ordered Sn0.125Ge0.625Si0.25 [Cm] / DFT (PBEsol) / density of states within about 0.2 eV of the Fermi level: 0.021 states/eV per atom
ordered Sc0.5Ga0.5N [P3m1], (11-20) in-plane biaxial strain of +1.5% / WC (remark: doubtful) / hole mass (harmonic mean over directions): 2.671 m_e
CrSi (chromium monosilicide) [P6_3/mmc], antiferromagnetic order between adjacent (0001) planes / DFT (r2SCAN) / net magnetic moment: 0.00 μB per atom
In2GaAl3As6 [P3m1] / DFT (PBE) / lattice constant a: 4.145 Å / lattice constant c: 20.52 Å / density: 4.512 g/cm³ / mean distance to the nearest neighbour: 2.513 Å
Mn3SnC [P-4m2] / DFT (PBE) / density of states within about 0.4 eV of the Fermi level: 0.943 states/eV per atom / largest spin moment on one atom: 2.061 μB [experiment: Mn3SnC (cubic antiperovskite, Pm-3m): ordered moment = 2.5 μB (for Mn, 6 K, neutron powder diffraction)]
InTaAs2Cl2 [Pm] / optB88-vdW / formation energy: -0.54 eV per atom
vanadium molybdenum silicide (VMoSi4) [Cmmm] / PET-OMat-S (machine-learned potential) / volume: 13.3 Å³ per atom
rhombohedral germanium(II) telluride, at a pressure of 6 GPa / DFT (r2SCAN) / lowest optical phonon at the zone centre (negative if imaginary): 83.40 cm⁻¹
SrCaF4 [R-3m], +1.5% biaxial strain in the (0001) plane / DFT (PBEsol) / lattice constant a: 4.020 Å / lattice constant c: 19.05 Å / density: 3.806 g/cm³ / mean distance to the nearest neighbour: 2.378 Å / shortest distance from Ca to its first shell of neighbours: 2.314 Å / longest distance from Ca to its first shell of neighbours: 2.425 Å
silver zinc silicide (Ag3Zn3Si2) [Pmm2] / PET-OMat-S (machine-learned potential) (remark: doubtful: it relaxed to a cell whose proportions differ from the given one's by over 8%; without LO-TO splitting) / highest zone-center phonon frequency: 216 cm⁻¹
Ga2B4N5P [P3m1], cell parameters taken from Al2B4N5P / rev-vdW-DF2 / density of states within about 0.4 eV of the Fermi level: 0.178 states/eV per atom
BaSrTi2O6 [R3m], -1% biaxial strain in the (0001) plane / DFT (PBEsol) / lattice constant a: 5.518 Å / lattice constant c: 13.74 Å / density: 5.728 g/cm³ / mean distance to the nearest neighbour: 2.069 Å / shortest distance from Sr to its first shell of neighbours: 2.711 Å / longest distance from Sr to its first shell of neighbours: 2.870 Å
barium lead zirconium oxide (BaPbZr2O6) [Cmmm] / DFT (PBE) / energy relative to the Amm2 structure: 11.70 meV/atom
ordered PtGe0.5Si0.5 [Pmn2_1] / MACE-MPA-0 (machine-learned potential) / volume: 16.0 Å³ per atom
ordered Ga0.375Al0.625As [P3m1], (11-20) in-plane biaxial strain of +2.4% / DFT (PBEsol) / calculated band gap: 0.56 eV
CrTiCN [Cm], +2.4% biaxial strain in the (001) plane / revTPSS / net magnetic moment: 0.00 μB per atom
elpasolite (dipotassium sodium aluminum hexafluoride), (111) in-plane biaxial strain of -2.25% / DFT (LDA) / energy relative to the unstrained cell: 5.012 meV/atom / mean in-plane stress, positive in tension: -2.977 GPa
ruthenium niobium nitride (RuNbN2) [P4/mmm], at a pressure of 6 GPa / DFT (PBE) / density of states within about 0.2 eV of the Fermi level: 0.514 states/eV per atom / mean Fermi velocity: 4.094 10⁵ m/s
SrCaVO4 [I4mm], -0.8% uniaxial strain along [001] / DFT (PBEsol) / volume: 12.2 Å³ per atom
hafnium niobium carbide (Hf3Nb3C4) [P3m1] / DFT (r2SCAN) / volume: 14.1 Å³ per atom
ordered MoS0.5Se1.5 [P3m1] / DFT (r2SCAN) (remark: doubtful: it includes the strain energy of another functional's geometry) / formation energy: -0.78 eV per atom
ordered Ge0.8Sn0.2Se [R-3m] / DFT (PBE) / density: 5.639 g/cm³ / mean distance to the nearest neighbour: 2.857 Å / lattice constant a: 4.055 Å / lattice constant c: 49.89 Å / mean distance from the Ge site to its 6 nearest neighbours: 2.843 Å
TaTe2 (tantalum(IV) telluride), freestanding sheet / PET-OMat-S (machine-learned potential) (remark: without LO-TO splitting) / highest zone-center phonon frequency: 218 cm⁻¹
Al6P2As3Sb [P3m1] / DFT (r2SCAN) / volume: 18.4 Å³ per atom